First-principles data

CuPt-ordered GaAs<sub>0.5</sub>Sb<sub>0.5</sub>(11-20) surface (space group No. 160), t<sub>film</sub> = 6.4 Å
functional: optB88-vdW
E<sub>vac</sub> − E<sub>VBM</sub>: 4.86 eV

ZrTiS4 (space group P21/m), (010) surface, 7.3 Å film
functional: PBE
E<sub>vac</sub> − E<sub>VBM</sub>: 5.99 eV

antimony telluride (space group No. 62), sheet, 1-layer-thick film
functional: HSEsol
E<sub>vac</sub> − E<sub>VBM</sub>: 5.20 eV

c-silicon(110) surface, 9.7 Å thick hydrogen-passivated film
functional: LDA
E<sub>vac</sub> − E<sub>VBM</sub>: 4.66 eV

GaAlP2 (space group P3m1), (11-20) surface, 3.8 Å film
functional: PBE+D3(BJ)
E<sub>vac</sub> − E<sub>VBM</sub>: 5.74 eV

BeZnSTe(11-20) surface (space group No. 160), t<sub>film</sub> = 7.8 Å
functional: HSE06@PBE
E<sub>vac</sub> − E<sub>VBM</sub>: 5.80 eV

ordered AlAs<sub>0.5</sub>P<sub>0.5</sub>(010) surface (space group No. 26), t<sub>film</sub> = 13.6 Å
functional: PBE
E<sub>vac</sub> − E<sub>VBM</sub>: 5.33 eV

BiSbTe<sub>3</sub>, In atom occupying a Bi lattice site (InBi) in a sheet, 1 out of 4
functional: PBE
remark: doubtful
E<sub>vac</sub> − E<sub>VBM</sub>: 5.13 eV

beta-gallium(II) sulfide, sheet, 2-layer
functional: PBE+D3(BJ)
E<sub>vac</sub> − E<sub>VBM</sub>: 5.94 eV
experimental value: GaS (P63/mmc): ionisation energy = 6.5 eV (ultraviolet photoemission in ultrahigh vacuum)

Cu2InAlO4 (space group C2/m), (010) surface, 6.1 Å film
functional: PBE
E<sub>vac</sub> − E<sub>VBM</sub>: 4.63 eV

HfSiC2 (space group R3m), (11-20) surface, 9.8 Å film
functional: r2SCAN
E<sub>vac</sub> − E<sub>VBM</sub>: 3.79 eV

orthorhombic MgGeN2 (space group Pna21), (010) surface, 16.6 Å film
functional: PBE+D3
E<sub>vac</sub> − E<sub>VBM</sub>: 5.30 eV

PbSnSSe(11-20) surface (space group No. 160), t<sub>film</sub> = 4.2 Å
functional: PBE0@PBE
E<sub>vac</sub> − E<sub>VBM</sub>: 5.45 eV

ordered Hf<sub>0.5</sub>Zr<sub>0.5</sub>O<sub>2</sub>(110) surface (space group No. 88), t<sub>film</sub> = 3.6 Å
functional: PBE
E<sub>vac</sub> − E<sub>VBM</sub>: 5.99 eV

Ba2ZnMoO6 (space group Fm-3m), (110) surface, 11.6 Å film
functional: r2SCAN
E<sub>vac</sub> − E<sub>VBM</sub>: 5.69 eV

In2Si2O7 (space group C2/m), (110) surface, 5.2 Å film
functional: PBE
E<sub>vac</sub> − E<sub>VBM</sub>: 7.22 eV

SrCdGeTe<sub>4</sub>, (100) film, ca. 13 Å thick, in the ordered crystal's own setting, outermost Te sites occupied by S
functional: PBE
E<sub>vac</sub> − E<sub>VBM</sub>: 5.33 eV

HfO2 (space group Pca21), (100) surface, 5.2 Å film
functional: HSE06@PBE
remark: doubtful: a label or description may not fit the structure that was computed
E<sub>vac</sub> − E<sub>VBM</sub>: 8.65 eV

ordered Ga<sub>0.5</sub>Al<sub>0.5</sub>N, (100) film, approximately 10 Å in thickness, {11-20}-oriented in the parent hexagonal frame, antimony in place of the outermost aluminum
functional: TPSS
E<sub>vac</sub> − E<sub>VBM</sub>: 5.14 eV

Si2CGe (space group R3m), (11-20) surface, 3.4 Å film
functional: PBE
E<sub>vac</sub> − E<sub>VBM</sub>: 4.80 eV

HfMoN<sub>2</sub>O<sub>2</sub>(110) surface (space group No. 12), t<sub>film</sub> = 7.5 Å
functional: r2SCAN
E<sub>vac</sub> − E<sub>VBM</sub>: 6.91 eV

alpha-tin monosulfide(010) surface, t<sub>film</sub> = 4.0 Å
functional: PBE
E<sub>vac</sub> − E<sub>VBM</sub>: 5.06 eV
experimental value: SnS (Pnma): ionisation energy = 4.71 eV (single crystal, 300 K, XPS)

Mg<sub>2</sub>Zn<sub>4</sub>S<sub>3</sub>Te<sub>3</sub>(010) surface (space group No. 8), t<sub>film</sub> = 18.5 Å
functional: PBEsol
E<sub>vac</sub> − E<sub>VBM</sub>: 5.27 eV

SnGeSi4 (space group Imm2), (010) surface, 6.0 Å film, hydrogen-capped
functional: LDA
E<sub>vac</sub> − E<sub>VBM</sub>: 4.55 eV

ordered SnS<sub>0.5</sub>Se<sub>1.5</sub> (space group No. 8), sheet, 3-layer
functional: PBE+D3(BJ)
remark: doubtful
E<sub>vac</sub> − E<sub>VBM</sub>: 5.88 eV

rock-salt lead selenide(110) surface (space group No. 225), t<sub>film</sub> = 13.2 Å
functional: RPBE
E<sub>vac</sub> − E<sub>VBM</sub>: 4.59 eV

BiSbSeTe2 (space group C2/m), sheet, 2 layers
functional: PBEsol+D3(BJ)
E<sub>vac</sub> − E<sub>VBM</sub>: 4.91 eV

BaAgAs(11-20) surface (space group No. 194), t<sub>film</sub> = 4.6 Å
functional: HSE06+D3(BJ)
E<sub>vac</sub> − E<sub>VBM</sub>: 3.71 eV

ordered InP<sub>0.5</sub>Sb<sub>0.5</sub>(11-20) surface (space group No. 156), t<sub>film</sub> = 8.9 Å
functional: revPBE+D3(BJ)
E<sub>vac</sub> − E<sub>VBM</sub>: 4.74 eV

InAl<sub>2</sub>SbAs<sub>2</sub>(100) surface (space group No. 44), t<sub>film</sub> = 8.4 Å
functional: LDA
E<sub>vac</sub> − E<sub>VBM</sub>: 5.05 eV

ordered Cd<sub>0.5</sub>Hg<sub>0.5</sub>Te(11-20) surface (space group No. 156), t<sub>film</sub> = 4.6 Å
functional: r2SCAN
E<sub>vac</sub> − E<sub>VBM</sub>: 5.59 eV

beta-tin nitride(0001) surface (space group No. 176), t<sub>film</sub> = 3.4 Å
functional: HSE06
E<sub>vac</sub> − E<sub>VBM</sub>: 6.85 eV
experimental value: Sn3N4 (Fd-3m): ionisation energy = 5.9 eV (film)